DFT results

Formula, Space group, measured, Functional, Remark, V/N [Å³ per atom]
ZrSe2, R-3m, -, HSE06+D3(BJ), -, 24.5
montroydite (HgO), Pnma, volume 16.07 Å³/atom (diffraction), r²SCAN+D3(BJ), -, 16.2
ScHf3C2S2, P3m1, -, DFT-PBEsol, -, 14.6
InNbO4, C2/m, InNbO4 (P2/c): volume 11.96 Å³/atom (diffraction), DFT-r2SCAN, -, 14.3
CuNi3Al6, Amm2, -, DFT-HSE06, -, 12.8
ordered CsNa0.5Li0.5Te0.75Se0.25, Fmm2, -, DFT (LDA), -, 33.3
ZnSbTe2Cl, C2/m, -, HISS, -, 29.3
Ir2P3N, P21, -, DFT-PBEsol, -, 13.7
CaSr3Pd, Fmm2, -, DFT-HSE06, -, 44.5
ordered Hf0.8Ti0.2Zn, P4/mmm, -, PET-OMat-S+D3(BJ) (machine-learned potential), -, 16.8
YFe2GeP, I4mm, -, DFT-r2SCAN, -, 14.7
ordered Mg0.5Zn0.5Sc2Se4, F-43m, -, DFT-PBEsol, -, 23.8
BaS3, Aea2, BaS3 (P21212): volume 24.16 Å³/atom (diffraction), r²SCAN+SOC, -, 28.6
PbSnTe2, P4/mmm, -, DFT-PBEsol, -, 32.2
Na2HgSe2, I4/mmm, -, DFT-HSE06, -, 30.0
MnFeRhSi, F-43m, -, DFT-PBEsol, -, 11.8
ordered Mg0.5Hg0.5Se, Pna21, -, DFT-HSE06, -, 27.9
Fr3CuAg2Sb2, C2/m, -, r²SCAN+SOC, -, 38.4
BaAlP2O8, P-3m1, -, DFT-PBEsol, -, 13.4
ZrSnSe4, Imm2, -, vdW-DF2, -, 30.2
Mn5FeCo6, Cmmm, -, DFT-PBEsol, -, 11.1
CsTlTcFCl5, Imm2, -, PET-MAD-S 1.6 (machine-learned potential), -, 27.3
Ta5W4Cu, P4/mmm, -, r²SCAN+SOC, -, 16.5
LaPtAl, Pnma, -, PET-OMAD-S (machine-learned potential), -, 21.0
CrRh6Pd, P4/mmm, -, DFT-PBEsol, -, 13.4
KHI2, I4/mcm, -, DFT-HSE06, -, 36.1
La2Al2Se, R-3m, -, DFT-r2SCAN, -, 27.0
Y3NiIn5, P-62m, -, PET-OMat-S (machine-learned potential), -, 23.9
Ga2Ge2O7, C2/c, -, DFT-r2SCAN, -, 12.1
MnBeTe2, Cm, -, DFT-r2SCAN, not the ground state, 27.0
Mn2VCr3W2O16, Imm2, -, SevenNet-l3i5 (machine-learned potential), not the ground state, 10.9
Hf3Co, Pm-3n, -, MACE-MPA-0 (machine-learned potential), -, 19.2